Computed values

Compound, Space group, Case, Theory, Remark, Result, measured
AlVAs2I2, #8, uniaxially strained by -1.5% along [010], PBE+D3(BJ), -, volume 25.7 Å³/atom, -
NbMoRu2, #123, +1.5% (100) biaxial strain, MS2, doubtful, ΔE vs. the undeformed cell 10.12 meV/atom, -
Ge3Si7, Imm2, -1.6% biaxial strain in the (001) plane, GFN1-xTB (tight binding), -, volume 22.3 Å³/atom, -
InBN2, R3m, at 2 GPa, PBE, -, lowest optical-branch frequency at the BZ center (negative for an imaginary mode) 130.6 cm^-1, -
FeCo2NiB4, Pm, -, PBE, -, min. Ni–1NN distance 2.101 Å; longest Ni bond length in the first coordination shell 2.178 Å, -
TiCrN2, #123, +2.4% (110) biaxial strain, r²SCAN+rVV10, -, total magnetic moment per atom 0.65 Bohr magnetons per atom, -
ordered W0.25Mo0.75S2, #187, -1% (0001) biaxial strain, GFN1-xTB (tight binding), doubtful: it relaxed to a cell whose proportions differ from the given one's by over 8%, conduction-band effective mass 1.00 m0, -
Hf2TiS6, P-3m1, -, rev-vdW-DF2, -, volume 20.9 Å³/atom, -
magnesium tin nitride, #156, lattice parameters set to MgGeN2 values, revPBE, -, calculated energy gap 0.22 eV, "unstrained MgSnN2 (alloy, Fm-3m): band gap = 2.3 eV"
tetragonal TlS, I4/mcm, -, PBEsol, doubtful, average high-frequency dielectric constant 10.10; mean long-wavelength refractive index 3.177, -
PbSn4S5, #139, -0.8% (001) biaxial strain, MACE-MPA-0 (machine-learned potential), -, ΔE vs. the undeformed cell 1.382 meV/atom; average in-plane stress (σxx + σyy)/2 (tensile > 0) -1.102 GPa, -
ordered Zr0.25Ti0.75O2, #47, -, r2SCAN, doubtful, conduction-band effective mass 1.01 m0, -
ordered Ge0.125Si0.875, #6, lattice parameters set to SnSi7 values, r²SCAN+SOC, -, calculated energy gap 0.59 eV, -
stishovite (silicon dioxide), -, -, r²SCAN+rVV10, -, calculated energy gap 6.08 eV, "optical gap = 8.75 eV (single crystal, 290 K, optical absorption threshold)"
ordered In0.375Ga0.625N, #6, +1% (001) biaxial strain, HSE06@PBE, -, calculated energy gap 1.84 eV, -
La6AgIn, #187, -, PBEsol, -, volume 29.7 Å³/atom, -